First-principles data

## GaAl3As4 [Pm], +1.5% shear deformation between [001] and [100]
TASK results
theoretical smallest valence-to-conduction band gap at the same k-point: 2.091 eV
experiment: unstrained Ga0.25Al0.75As (alloy, F-43m): smallest direct gap = 2.42 eV (300 K, Schottky barrier photoresponse)

## Hf2SnSiO8 [I-4m2]
GW (G0W0@PBE) results
theoretical smallest valence-to-conduction band gap at the same k-point: 5.177 eV

## YTaBr7F [P1]
r2SCANh results
theoretical smallest valence-to-conduction band gap at the same k-point: 2.481 eV

## MnRh2O4 [Fd-3m], +6.75% shear deformation between [001] and [110]
DFT-PBEsol results
theoretical smallest valence-to-conduction band gap at the same k-point: 0.614 eV

## Al7Te10 [R32], (10-10)-plane biaxial strain: +1%
HSE06@PBE results
theoretical smallest valence-to-conduction band gap at the same k-point: 2.209 eV

## BaCaHf2O6 [I-42m], at 1.5 GPa
HSE06@PBE results
theoretical smallest valence-to-conduction band gap at the same k-point: 5.968 eV

## MgYLuO4 [I4mm]
DFT (LDA) results
theoretical smallest valence-to-conduction band gap at the same k-point: 3.249 eV

## HfZrSnSe6 [P3m1], (0001)-plane biaxial strain: +2%
PBE+D3(BJ) results
theoretical smallest valence-to-conduction band gap at the same k-point: 0.916 eV

## Mg2Cl3Br [P3m1]
PBE+D3 results
theoretical smallest valence-to-conduction band gap at the same k-point: 4.607 eV

## Zr3TiS8 [Amm2]
HSEsol results
theoretical smallest valence-to-conduction band gap at the same k-point: 1.284 eV

## Ba2ZrTiO6 [Pmm2]
r2SCAN+D3(BJ)-ATM results
theoretical smallest valence-to-conduction band gap at the same k-point: 3.203 eV

## Ba3HfTi2O9 [P4/mmm]
DFT-HSE06 results
theoretical smallest valence-to-conduction band gap at the same k-point: 3.267 eV

## Ge3HfO8 [C2/m]
HSE06@PBE results
theoretical smallest valence-to-conduction band gap at the same k-point: 3.845 eV

## CaZnO2 [P3m1]
DFT-PBE results
theoretical smallest valence-to-conduction band gap at the same k-point: 1.619 eV

## TlSbTe2 [R-3m]
PW91 results
theoretical smallest valence-to-conduction band gap at the same k-point: 0.179 eV

## rock-salt SrSe [Fm-3m], (001)-plane biaxial strain: +1%
GLLB-SC results
theoretical smallest valence-to-conduction band gap at the same k-point: 4.872 eV
experiment: unstrained SrSe (NaCl structure, Fm-3m): smallest direct gap = 4.47 eV (2 K, at X)

## Pb2TiSnO6 [P4/mmm]
HSEsol results
theoretical smallest valence-to-conduction band gap at the same k-point: 2.965 eV

## B2SbAs [P-4m2]
GW (G0W0@PBE) results
theoretical smallest valence-to-conduction band gap at the same k-point: 1.373 eV

## SrAl2TiO6 [R32]
LAK results
theoretical smallest valence-to-conduction band gap at the same k-point: 2.193 eV

## InAlSb2 [Pmn2_1]
DFT-PBE results
theoretical smallest valence-to-conduction band gap at the same k-point: 0.194 eV

## Ba2Zr6BCl17 [I4/m]
PBE0@PBE results
theoretical smallest valence-to-conduction band gap at the same k-point: 2.464 eV

## SiGeO4 [Cmmm]
DFT-PBE results
theoretical smallest valence-to-conduction band gap at the same k-point: 2.863 eV

## Ga3PAsSb [Imm2]
DFT-HSE06 results
theoretical smallest valence-to-conduction band gap at the same k-point: 1.072 eV

## Ga6AlInP8 [Pm]
HSE06@PBE results
theoretical smallest valence-to-conduction band gap at the same k-point: 2.114 eV

## AlB3N2P2 [Cm]
vdW-DF2 results
theoretical smallest valence-to-conduction band gap at the same k-point: 1.287 eV

## MgAlSe2I [P2/m], +3.6% shear deformation between [001] and [010]
DFT-PBEsol results
theoretical smallest valence-to-conduction band gap at the same k-point: 1.375 eV

## cinnabar HgTe, (0001)-plane biaxial strain: +1%, cell clamped out of plane
DFT-PBE results
theoretical smallest valence-to-conduction band gap at the same k-point: 0.840 eV
experiment: unstrained HgTe (F-43m): band gap = 0.0 eV (300 K)

## WMoS4 [P-6m2], uniaxial strain ∥ [11-20]: +1%
DFT-PBE results
theoretical smallest valence-to-conduction band gap at the same k-point: 1.444 eV
experiment: unstrained WMoS4 (alloy, P63/mmc): smallest direct gap = 1.85 eV (photoluminescence)

## NaYF4 [R-3m]
DFT-HSE06 results
theoretical smallest valence-to-conduction band gap at the same k-point: 8.843 eV

## Mg3SeTe2 [P3m1]
DFT-HSE06 results
theoretical smallest valence-to-conduction band gap at the same k-point: 2.868 eV

## K4ZnAsP [R3m], +3% [11-20] uniaxial strain, lateral dimensions fixed
PBE0@PBE results
theoretical smallest valence-to-conduction band gap at the same k-point: 2.096 eV

## Ga2PAs [Pmn2_1], +2.4% [010] uniaxial strain, lateral dimensions fixed
DFT-PBE results
theoretical smallest valence-to-conduction band gap at the same k-point: 0.904 eV
experiment: GaP0.5As0.5 (alloy, F-43m): smallest direct gap = 2.04 eV (polycrystal, 1e+17 carriers per cm³, 300 K, electroreflectance)